Computed values

compound	symmetry	system	observed	method	remark	result
rock-salt ZrN	Fm-3m	-	-	PBEsol+SOC	-	average DOS within approximately ±0.4 eV of the Fermi level 0.331 states/eV per atom
HfTiP	P31m	-	-	HSE06	-	average DOS within approximately ±0.4 eV of the Fermi level 0.636 states/eV per atom
CaMg3Al8	P3m1	Sn substituting for Al (site 4 of 4), 1 in 24	-	BEEF-vdW	-	average DOS within approximately ±0.4 eV of the Fermi level 0.431 states/eV per atom
Sc2Sn3Bi	I41/amd	-	-	HSE06	-	average DOS within approximately ±0.4 eV of the Fermi level 0.389 states/eV per atom
ThPt4Ge12	Im-3	Au substituting for Pt, 1 in 8	-	r²SCAN	-	average DOS within approximately ±0.4 eV of the Fermi level 0.404 states/eV per atom
D019 Ti3Sn	P63/mmc	Mg substituting for Sn, substituted fraction x = 1/6	-	PBEsol	-	average DOS within approximately ±0.4 eV of the Fermi level 1.179 states/eV per atom
tetragonal LaRhSn3	I4mm	-	-	r2SCAN+SOC	-	average DOS within approximately ±0.4 eV of the Fermi level 0.348 states/eV per atom
ZrTe	P-6m2	Sr substituting for Zr, 1 in 18	-	r2SCAN+SOC	-	average DOS within approximately ±0.4 eV of the Fermi level 0.398 states/eV per atom
tetragonal ScTi2InC	P4/mmm	neutral native C interstitial, 30 atoms per supercell	-	PBEsol	-	average DOS within approximately ±0.4 eV of the Fermi level 0.584 states/eV per atom
tetragonal CoNi2Cu2Al5	P4mm	Zn substituting for Al (next to 6 Al, 4 Co and 4 Cu), substituted fraction x = 1/20	-	r²SCAN	-	average DOS within approximately ±0.4 eV of the Fermi level 0.317 states/eV per atom; spin polarization near EF 2.16 %; maximum atom-resolved spin moment 0.716 Bohr magnetons
monoclinic Ta3WS7Se	Cm	Sb substituting for S (site 2 of 7), substituted fraction x = 1/21	-	LDA	-	average DOS within approximately ±0.4 eV of the Fermi level 0.508 states/eV per atom
CoPt3	Pm-3m	Ti substituting for Co, 25% Ti	-	r²SCAN	-	average DOS within approximately ±0.4 eV of the Fermi level 0.755 states/eV per atom; spin polarization near EF -12.49 %; cell spin magnetic moment 9.091 Bohr magnetons; maximum atom-resolved spin moment 2.295 Bohr magnetons
Nb3Au2	I4/mmm	Mo substituting for Au, 1 in 10	-	r²SCAN	-	average DOS within approximately ±0.4 eV of the Fermi level 0.701 states/eV per atom
tetragonal FeGe2	I4/mcm	-	ordered moment 1.2 μB (tetragonal Al2Cu type, for Fe)	MGGAC	-	average DOS within approximately ±0.4 eV of the Fermi level 0.367 states/eV per atom; spin polarization near EF -5.93 %; maximum atom-resolved spin moment 1.829 Bohr magnetons
Sc2ZrIr9	P4/mmm	neutral Ir vacancy (site 3 of 4), 24-atom cell	-	HSE06	-	average DOS within approximately ±0.4 eV of the Fermi level 0.651 states/eV per atom
tetragonal Pd5HgAs	P4/mmm	neutral native Hg interstitial, 28 atoms per supercell	-	optB88-vdW	-	average DOS within approximately ±0.4 eV of the Fermi level 0.320 states/eV per atom
hexagonal V4GaSiN2	P-6m2	Mn substituting for vanadium (site 1 of 2), substituted fraction x = 1/16	-	PBEsol	-	average DOS within approximately ±0.4 eV of the Fermi level 0.749 states/eV per atom; spin polarization near EF -0.45 %
hexagonal Sc3Ni2In4	P-6	Pb substituting for In (11-fold site), substituted fraction x = 1/12	-	rev-vdW-DF2	-	average DOS within approximately ±0.4 eV of the Fermi level 0.436 states/eV per atom
monoclinic Ni4Au2CuAg2	C2/m	-	-	PBEsol	-	average DOS within approximately ±0.4 eV of the Fermi level 1.288 states/eV per atom; spin polarization near EF -25.86 %; maximum atom-resolved spin moment 0.299 Bohr magnetons; formation energy referenced to the C2/m phases of Ni4Au2Ag3 and Ni4Au2Cu3 -1.368 meV atom⁻¹
monoclinic ordered LaTe0.5Se0.25S0.25	P2/m	-	-	r2SCAN+SOC	-	average DOS within approximately ±0.4 eV of the Fermi level 0.497 states/eV per atom
tetragonal La2Pd3AuSb4	P-4m2	neutral Sb monovacancy (site 1 of 3), 30 atoms per supercell	-	r²SCAN	-	average DOS within approximately ±0.4 eV of the Fermi level 0.385 states/eV per atom
rhombohedral CaTiSb2	R-3m	Hf substituting for Ti, 14.3% Hf-doped	-	HSE06	-	average DOS within approximately ±0.4 eV of the Fermi level 0.248 states/eV per atom
VTiCN	R3m	neutral C vacancy (next to 6 V), 32-atom cell	-	vdW-DF3-opt1	-	average DOS within approximately ±0.4 eV of the Fermi level 0.458 states/eV per atom
monoclinic Mg11YCu	C2/m	-	-	PBEsol	doubtful	average DOS within approximately ±0.4 eV of the Fermi level 0.494 states/eV per atom
rhombohedral Sc2AsS	R-3m	Mo substituting for Sc, substituted fraction x = 1/14	-	r²SCAN	-	average DOS within approximately ±0.4 eV of the Fermi level 0.359 states/eV per atom
hexagonal Sc5Ir3	P63/mcm	neutral O in an interstitial position, 32 atoms per supercell	-	r²SCAN	-	average DOS within approximately ±0.4 eV of the Fermi level 0.706 states/eV per atom
tetragonal TiV5Mo2	I4/mmm	-	-	TM	-	average DOS within approximately ±0.4 eV of the Fermi level 1.441 states/eV per atom
rhombohedral La8AsTe4S3	R-3m	neutral Te on the S site, 32 atoms per supercell	-	HSE06	-	average DOS within approximately ±0.4 eV of the Fermi level 0.364 states/eV per atom
orthorhombic W4Mo3CrC8	Amm2	-	-	optB86b-vdW	-	average DOS within approximately ±0.4 eV of the Fermi level 0.221 states/eV per atom
trigonal AuCu2Sn3	P-3m1	-	-	HSE06	-	average DOS within approximately ±0.4 eV of the Fermi level 0.268 states/eV per atom
trigonal ordered Zr0.75Ti0.25As	P3m1	neutral Ti monovacancy, 32 atoms per supercell	-	HSE06	-	average DOS within approximately ±0.4 eV of the Fermi level 0.348 states/eV per atom
Hf3Zr4VN8	R-3m	-	-	PBEsol	-	average DOS within approximately ±0.4 eV of the Fermi level 0.332 states/eV per atom; spin polarization near EF 3.69 %; maximum atom-resolved spin moment 1.260 Bohr magnetons